First-principles data

| compound | symmetry | case | theory | remark | result | measured |
|---|---|---|---|---|---|---|
| TmCo6Ge6 | P6/mmm | - | DFT-PBE | - | volume 13.5 Å^3/atom | - |
| Se | Pmma | (001) in-plane biaxial strain of +1.5% | PBE+D3(BJ) | doubtful: it relaxed to a cell whose proportions differ from the given one's by over 8% | DOS near EF (about ±0.2 eV) 0.472 states/eV per atom; mean Fermi speed 11.56 10⁵ m/s; strain energy per atom 3.218 meV/atom; average in-plane normal stress (+ tensile, − compressive) 1.331 GPa | - |
| Heusler MnNi2Ge | - | at a pressure of 10 GPa | DFT-PBE | - | DOS near EF (about ±0.2 eV) 0.663 states/eV per atom; mean Fermi speed 4.024 10⁵ m/s; spin polarization around the Fermi energy -26.00 %; max. atomic spin moment ms 3.320 μ_B | - |
| Sc2TaVO8 | I-4 | - | DFT-r2SCAN | - | unit cell dimension a 4.935 Å; c 10.53 Å; density 5.824 g/cc; average nearest-neighbor distance 1.868 Å; shortest O–neighbor distance in the first coordination shell 1.729 Å; longest O bond length in the first coordination shell 2.213 Å | - |
| Mg3ZnO4 | Pm-3m | - | DFT-PBE | - | volume 9.8 Å^3/atom | - |
| cubic perovskite CsHgF3 | Pm-3m | - | DFT-PBEsol | - | lowest zone-center optical phonon frequency (negative if imaginary) 56.03 cm-1; average ε∞ 3.360; zero-frequency electronic refractive index (directional average) 1.833; linear birefringence (e-ray index minus o-ray index) 0.000 | - |
| CsPbCl3 | R3m | (0001) in-plane biaxial strain of -0.5% | DFT-PBEsol | - | volume 35.3 Å^3/atom | unstrained CsPbCl3 (Pm-3m): volume = 35.22 Å³/atom (diffraction) |
| CsCl-type CsH | - | under +2.25% shear between [110] and [001] | revPBE | doubtful | average electron effective mass 0.40 m0 | - |
| CuPt-ordered GaAlAs2 | - | - | r2SCAN+rVV10 | - | calculated smallest direct gap 1.432 eV | - |
| TaNiGeSi | Pmn21 | - | LAK | doubtful: it includes the strain energy of another functional's geometry | heat of formation -0.01 eV/atom | - |
| cinnabar HgTe | P3121 | - | HSE06@PBE | - | calculated band gap 1.11 eV | HgTe (phase not stated): band gap = 0.0 eV (zero-gap material) |
| Pb2HfNbO6 | P4mm | - | MACE-MPA-0 (machine-learned potential) | - | Voigt–Reuss–Hill shear modulus 38.96 GPa; Young's modulus E in the Hill approximation 104.6 GPa; elastic stiffness constant C11 182.6 GPa; elastic stiffness constant C12 103.0 GPa; elastic stiffness constant C13 75.21 GPa; elastic stiffness constant C33 139.4 GPa | - |
| GaAlN2 | R3m | under +4.5% shear between [11-20] and [1-100] | SevenNet-0 (machine-learned potential) | without LO-TO splitting | highest optical phonon frequency at Γ 674 cm-1 | - |
| CaZn2PSb | P3m1 | - | PET-MAD-S 1.6 (machine-learned potential) | - | lowest zone-center optical phonon frequency (negative if imaginary) 71.47 cm-1 | - |
| WTeMoO9 | P-3m1 | P-3m1 ordering, 100% unlike pairs | DFT-PBEsol | doubtful | hole conductivity effective mass (directional harmonic mean) 1.513 m0 | - |
| VNbSe4 | Pmma | - | DFT-r2SCAN | - | volume 37.0 Å^3/atom | - |